{"compound": "AuBa₂", "space_group": "I4₁/amd, tetragonal", "system": "zinc dopant on a gold site, 1 of 8 replaced", "method": "DFT-r2SCAN", "unit-cell parameter a [Å]": 9.534, "cell length c [Å]": 13.47, "mean dopant–neighbour distance over the 6 closest atoms [Å]": 3.344, "change in average atomic volume [%]": 0.837}
{"compound": "half-Heusler NiTiSb", "experimental value": "a = 5.878 Å (diffraction)", "method": "DFT-r2SCAN", "unit-cell parameter a [Å]": 5.910, "ρ_calc [g/cm3]": 7.345, "average nearest-neighbour interatomic distance [Å]": 2.559, "minimum nearest-neighbour distance [Å]": 2.559}
{"compound": "AlMgCa", "space_group": "P6̄2m, hexagonal", "system": "germanium dopant on an aluminum site (next to 6 Ca and 3 Mg), 1 of 9 replaced", "method": "DFT-r2SCAN", "remark": "doubtful: the k-mesh, or the interpolation on it, may be too coarse", "unit-cell parameter a [Å]": 8.014, "cell length c [Å]": 4.080}
{"compound": "Cu₂SiSe₃", "space_group": "Cmc2₁, orthorhombic", "system": "gallium dopant on a silicon site, 1 of 6 replaced", "method": "DFT-r2SCAN", "unit-cell parameter a [Å]": 11.58, "lattice constant b [Å]": 6.716, "cell length c [Å]": 6.424, "mean dopant–neighbour distance over the 4 closest atoms [Å]": 2.417, "change in average atomic volume [%]": 0.579}
{"compound": "LaPdAgAl2", "space_group": "Cmme", "system": "Pb substituting for Al (5-fold site), 1 in 12", "method": "DFT-r2SCAN", "unit-cell parameter a [Å]": 6.302, "lattice constant b [Å]": 6.252, "cell length c [Å]": 10.64, "mean dopant–neighbour distance over the 5 closest atoms [Å]": 2.764, "change in average atomic volume [%]": 1.718}
{"compound": "PbGeO3", "space_group": "Pm-3m", "experimental value": "PbGeO3 (phase not stated): density 6.54 g/cm³ (single crystal)", "method": "DFT-r2SCAN", "unit-cell parameter a [Å]": 3.845, "ρ_calc [g/cm3]": 9.578, "average nearest-neighbour interatomic distance [Å]": 2.082, "mean interatomic distance between germanium and its 6 nearest neighbouring atoms [Å]": 1.922}
{"compound": "AlZn₅Cu₆", "space_group": "C2/m, monoclinic", "system": "palladium dopant on a copper site (next to 1 Al and 7 Zn), 1 of 18 replaced", "method": "DFT-r2SCAN", "unit-cell parameter a [Å]": 4.191, "lattice constant b [Å]": 12.57, "cell length c [Å]": 5.740, "mean dopant–neighbour distance over the 8 closest atoms [Å]": 2.587, "change in average atomic volume [%]": 0.802}
{"compound": "Ir2NiCu2Al3", "space_group": "Cmm2", "system": "Pd substituting for Ni, 1 in 4", "method": "DFT-r2SCAN", "unit-cell parameter a [Å]": 5.243, "lattice constant b [Å]": 7.572, "cell length c [Å]": 5.272, "mean dopant–neighbour distance over the 12 closest atoms [Å]": 2.686, "change in average atomic volume [%]": 1.124}
{"compound": "TiZr₂GeO₈", "space_group": "I4̄, tetragonal", "method": "DFT-HSE06", "unit-cell parameter a [Å]": 4.907, "cell length c [Å]": 10.49}
{"compound": "Al₂InP₃", "space_group": "Cc, monoclinic", "method": "DFT-HSE06", "unit-cell parameter a [Å]": 6.860, "lattice constant b [Å]": 11.90, "cell length c [Å]": 6.856, "ρ_calc [g/cm3]": 3.292, "average nearest-neighbour interatomic distance [Å]": 2.391, "lattice parameter β (conventional cell) [degrees]": 109.3}
{"compound": "skippenite (Bi₂Se₂Te)", "space_group": "R3̄m, rhombohedral", "experimental value": "a = 4.183, c = 29.12 Å (skippenite)", "method": "r2SCAN+D3(BJ)", "unit-cell parameter a [Å]": 4.235, "cell length c [Å]": 29.98}
{"compound": "SiO₂", "space_group": "C2/c, monoclinic", "method": "DFT-HSE06", "unit-cell parameter a [Å]": 13.98, "lattice constant b [Å]": 5.002, "cell length c [Å]": 8.856}
{"compound": "PtCoGe₄", "space_group": "R3̄m, rhombohedral", "system": "gallium dopant on a platinum site, 1 of 4 replaced", "method": "DFT-r2SCAN", "unit-cell parameter a [Å]": 4.009, "cell length c [Å]": 21.37, "mean dopant–neighbour distance over the 8 closest atoms [Å]": 2.673, "change in average atomic volume [%]": 1.154}
{"compound": "Al₂Cu₂NiRhHf₂", "space_group": "P4̄m2, tetragonal", "system": "ruthenium dopant on a rhodium site, 1 of 4 replaced", "method": "DFT-r2SCAN", "unit-cell parameter a [Å]": 4.354, "cell length c [Å]": 6.185, "mean dopant–neighbour distance over the 8 closest atoms [Å]": 2.684, "change in average atomic volume [%]": -0.021}
{"compound": "SnGa₃Pd", "space_group": "P2₁/m, monoclinic", "method": "DFT-r2SCAN", "unit-cell parameter a [Å]": 6.365, "lattice constant b [Å]": 3.940, "cell length c [Å]": 7.999, "ρ_calc [g/cm3]": 7.752, "average nearest-neighbour interatomic distance [Å]": 2.620, "lattice parameter β (conventional cell) [degrees]": 111.9}
{"compound": "MoRb₂O₂S₂", "space_group": "C2/c, monoclinic", "system": "niobium dopant on a molybdenum site, 1 of 4 replaced", "method": "DFT-HSE06", "unit-cell parameter a [Å]": 12.01, "lattice constant b [Å]": 7.429, "cell length c [Å]": 10.13, "mean dopant–neighbour distance over the 2 closest atoms [Å]": 1.778, "change in average atomic volume [%]": 0.935}
{"compound": "GaInCu₂Pd₂Hf₂", "space_group": "P4̄m2, tetragonal", "method": "DFT-r2SCAN", "unit-cell parameter a [Å]": 4.478, "cell length c [Å]": 6.432}
{"compound": "Sn₃GeO₅", "space_group": "P2₁, monoclinic", "method": "DFT-HSE06", "unit-cell parameter a [Å]": 5.430, "lattice constant b [Å]": 10.12, "cell length c [Å]": 5.521}
{"compound": "Nb₂Ta₆CN₃", "space_group": "P2/m, monoclinic", "method": "DFT-r2SCAN", "unit-cell parameter a [Å]": 5.373, "lattice constant b [Å]": 3.103, "cell length c [Å]": 9.743}
{"compound": "SnScMgN₃", "space_group": "P1, triclinic", "method": "DFT-HSE06", "unit-cell parameter a [Å]": 8.057, "lattice constant b [Å]": 8.058, "cell length c [Å]": 10.43}
{"compound": "Ag₃AsO₄", "space_group": "P4̄3n, cubic", "system": "selenium dopant on an arsenic site, 1 of 4 replaced", "method": "DFT-r2SCAN", "unit-cell parameter a [Å]": 6.174, "mean dopant–neighbour distance over the 4 closest atoms [Å]": 1.673, "change in average atomic volume [%]": 1.682}
{"compound": "AsP", "space_group": "R-3m", "method": "r2SCAN+D3(BJ)", "unit-cell parameter a [Å]": 3.529, "cell length c [Å]": 22.36}
{"compound": "Si₃Ge₂Sn", "space_group": "Pmm2, orthorhombic", "method": "DFT-r2SCAN", "unit-cell parameter a [Å]": 4.019, "lattice constant b [Å]": 4.030, "cell length c [Å]": 17.18}
{"compound": "ordered Ga₀.₅Al₀.₅P", "space_group": "P3m1, trigonal", "method": "DFT-r2SCAN", "unit-cell parameter a [Å]": 3.852, "cell length c [Å]": 6.346}